Simulation summary

Crystal & Symmetry & Functional & Remark & E$_{form}$ [eV atom⁻¹] & measured \\
\hline
K$_{2}$TaCl$_{6}$ (potassium hexachlorotantalate(IV)) & Fm$\bar{3}$m, cubic & DFT (PBE) & doubtful: it includes the strain energy of another functional's geometry & -1.65 & formation enthalpy = -1684 kJ/mol (powder, 298.15 K, National Bureau of Standards evaluation of thermochemical measurements) \\
Al$_{4}$PAsSb$_{2}$ & Pm, monoclinic & DFT (PBE) & - & -0.32 & - \\
LaAl6 & P4/nbm & MACE-MPA-0 (machine-learned potential) & - & -0.20 & - \\
ZnBAlS$_{4}$ & I$\bar{4}$, tetragonal & PET-MAD-S 1.6+D3(BJ) (machine-learned potential) & - & -0.98 & - \\
cubic perovskite calcium hafnium oxide & Pm$\bar{3}$m, cubic & SevenNet-0 (machine-learned potential) & - & -3.28 & CaHfO3 (Pnma): formation enthalpy = -433 kcal/mol (298 K) \\
Sn$_{3}$C$_{2}$Ge & Cm, monoclinic & DFT (PBEsol) & - & 0.71 & - \\
zinc mercury telluride ZnHgTe$_{2}$ & P3m1, trigonal & PET-MAD-S 1.6 (machine-learned potential) & - & -0.38 & - \\
iron lead tantalum oxide FePb$_{2}$TaO$_{6}$ & Fm$\bar{3}$m, cubic & DFT (PBE) & not the ground state & -1.75 & - \\
Ba3Pb2 & P43212 & PBE+D3 & doubtful: it includes the strain energy of another functional's geometry & -0.58 & - \\
ZrTiO$_{4}$ (zirconium titanate) & P2$_{1}$/m, monoclinic & RPBE & doubtful: it includes the strain energy of another functional's geometry & -2.96 & ZrTiO4 (Pbcn): formation enthalpy = -2024.1 kJ/mol (298 K) \\
CdMgCl4 & C2/m & DFT (PBE) & doubtful: it includes the strain energy of another functional's geometry & -1.48 & - \\
lead zinc telluride PbZnTe$_{2}$ & P3m1, trigonal & PBE+D3 & - & -0.28 & - \\